Simulation summary

## Na4RuIrO6 in #5, at p = 2 GPa
DFT-PBE results
largest atomic spin magnetic moment: 1.508 Bohr magnetons

## YSeH in #187, uniaxially strained by -2.4% along [11-20]
DFT (LDA) results
volume per atom: 15.4 Å3/atom

## rhombohedral B13C2
DFT-r2SCAN results
frequency of the lowest Γ-point optical mode (negative values denote imaginary frequencies): 389.8 cm^-1

## Ni2PAs in Amm2, +4.5% uniaxial strain along [010], other dimensions held
DFT (LDA) results
DOS near EF (about ±0.4 eV): 0.593 states/eV per atom

## Sc2LuAlO6 in P-6m2
MACE-MPA-0+D3(BJ) (machine-learned potential) results
elastic stiffness constant C44: 91.34 GPa
Poisson's ratio (Voigt–Reuss–Hill average): 0.323
longitudinal wave velocity of the polycrystalline aggregate: 6.909 km/s
aggregate shear-wave velocity VS: 3.531 km/s
θD^el: 515.5 K

## zincblende zirconium carbide in #216
r²SCAN+rVV10 results
calculated smallest direct gap: 0.723 eV

## Al2O3 in Pna21
DFT (LDA) results
remark: doubtful: it includes the strain energy of another functional's geometry
ΔEf: -3.42 eV per atom
lab value: formation enthalpy -1666.5 kJ/mol (κ, 298 K)

## magnesium orthostannate in #55
DFT-r2SCAN results
volume per atom: 11.1 Å3/atom

## BaAl2ZrO6 in #155, at p = 4 GPa
SevenNet-l3i5 (machine-learned potential) results
volume per atom: 10.9 Å3/atom

## V4GaS8 in #216, uniaxially strained by +2.4% along [001]
DFT (LDA) results
largest atomic spin magnetic moment: 1.222 Bohr magnetons
lab value: unstrained V4GaS8 (rhombohedral lacunar spinel, R3m): ordered moment 0.22 μB (for V, 1.5 K, powder neutron diffraction)

## ordered Sn0.25Ge0.25Si0.5O2 in #160
DFT-PBEsol results
calculated VBM–CBM gap: 3.00 eV

## Hf2ZrSe3Te3 in #156
PBE+D3(BJ) results
lattice parameter a: 3.800 Å
lattice constant c: 19.12 Å
mass density: 7.418 g/cc
⟨dNN⟩: 2.740 Å
shortest Te nearest-neighbour distance: 2.882 Å
largest Te–ligand distance in the first coordination shell: 2.902 Å

## Cd2AsCl in #156, biaxially strained by +2.4% in the (0001) plane
PET-OMAD-S+D3(BJ) (machine-learned potential) results
remark: doubtful: it relaxed to a cell whose proportions differ from the given one's by over 8%
E_strain: -9.696 meV/atom
⟨σ∥⟩ (tension positive): -2.582 GPa

## α-Sn in Fd-3m, +1.6% uniaxial strain along [001]
DFT-r2SCAN results
volume per atom: 35.6 Å3/atom
lab value: unstrained Sn (Fd-3m): volume 34.19 Å³/atom (diffraction)

## ordered CeCd0.5Hg0.5O3 in #155, biaxially strained by +3.6% in the (11-20) plane
CHGNet 0.3.0+D3(BJ) (machine-learned potential) results
volume per atom: 15.8 Å3/atom

## PdTeSe in #156, biaxially strained by +3% in the (0001) plane
PBE+D3(BJ) results
volume per atom: 21.9 Å3/atom